Rb2CuFeF6 (I4/mmm) by r²SCAN+U -> density 4.65 g/cm³, energy above competing phases 25 meV/atom
PuVO4 (I41/amd) by r²SCAN+U -> calculated band gap 0.5 eV
LiBePO4 (I-4) by DFT (PBE) -> formation energy -2.5 eV per atom
CsPO3 (P2_12_12_1) by r²SCAN+rVV10 -> magnetic moment 0.0 μB per atom
Hf2Ta3C3F (P-3m1) by r²SCAN+rVV10 -> formation energy -1.3 eV per atom
MnScF6 (C2/m) by DFT (r2SCAN) -> formation energy -3.5 eV per atom
Li2BeSiO4 (Pmn21) by DFT (r2SCAN) -> calculated band gap 6.4 eV
Eu4BiSbO (I4mm) by r²SCAN+rVV10 -> largest atomic moment 6.89 μB, magnetisation 1.63 T, size of the spin polarisation at Fermi level 100 %, lead of parallel spins over the best other order 5 meV per magnetic atom
CuUBr4 (C2/m) by r²SCAN+rVV10 -> magnetic moment 0.0 μB per atom
KCaCl3 (R-3) by r²SCAN+rVV10 -> magnetic moment 0.0 μB per atom
In4SbAs3 (Pmn2_1) by r²SCAN+rVV10 -> calculated band gap 0.1 eV
LiAlTe2 (P4_12_12) by r²SCAN+rVV10 -> magnetic moment 0.0 μB per atom
Rb4LiCl5 (P4/m) by hybrid DFT (HSE06) -> calculated least direct gap 6.38 eV
Pu2RuCd (P4/mmm) by DFT (PBE) -> density 12.83 g/cm³, energy above competing phases 21 meV/atom, cohesive energy 3.67 eV/atom, states at Fermi level 2.43 per eV per atom
PI4Cl3 (P-1) by r²SCAN+D4 -> volume 40 Å³ per atom
SrBeSi (P-6m2) by DFT (r2SCAN) -> density 3.20 g/cm³, energy above competing phases 47 meV/atom, cohesive energy 3.74 eV/atom, states at Fermi level 0.32 per eV per atom
BaCO3 (P213) by DFT (PBE) -> calculated least direct gap 4.57 eV
Ca2WPN5 (Pmc21) by G0W0 with the Wannier-Mott model (from r²SCAN) (remark: with the binding by the Wannier-Mott model) -> calculated optical gap by G0W0 and the Bethe-Salpeter equation 1.63 eV
Er2Cr4O15 (P-3) by r²SCAN+U -> energy above competing phases 22 meV/atom
Cs2PtAu2 (I4/mmm) by DFT (r2SCAN) -> calculated least direct gap 0.82 eV
C14 Laves phase UNi2 by DFT (r2SCAN) -> density 13.86 g/cm³; vs measured: density = 13.46 g/cm³ (C14)
Rb2OsO4 (I4/mmm) by DFT (r2SCAN) (remark: the magnetic order is undecided) -> magnetic moment 0.2 μB per atom
FeCoSn (P63/mmc) by DFT (PBE) -> magnetic moment 1.1 μB per atom; vs measured: saturation moment per atom = 0.8567 μB (polycrystal, 5 K, SQUID magnetometry)
Rb2NaLiTe2 (P4/nmm) by r²SCAN+rVV10 -> formation energy -1.2 eV per atom
ScGaB2O6 (C2/c) by DFT (r2SCAN) -> volume 8 Å³ per atom
Li2TiCl4 (Imma) by r²SCAN+U+rVV10 -> formation energy -2.0 eV per atom
NaSiBO4 (I-4), without spin polarization by DFT (r2SCAN) -> shear modulus 61 GPa, Young's modulus 154 GPa
AgInS2 (P3m1) by r²SCAN+rVV10 -> density 5.58 g/cm³, energy above competing phases 7 meV/atom, cohesive energy 3.54 eV/atom; vs measured: AgInS2 (chalcopyrite, I-42d): density = 5 g/cm³ (X-ray)
PmCuSi (I4_1md) by DFT (r2SCAN) (remark: 4f levels left out) -> calculated band gap 0.0 eV
CrSCl (F-43m) by r²SCAN+rVV10 -> density 3.29 g/cm³, energy above competing phases 24 meV/atom, cohesive energy 3.98 eV/atom
Sc2PbN (P6_3/mmc) by DFT (r2SCAN) -> volume 17 Å³ per atom
BaLaCrO4 (I4mm) by r²SCAN+U -> magnetic moment 0.0 μB per atom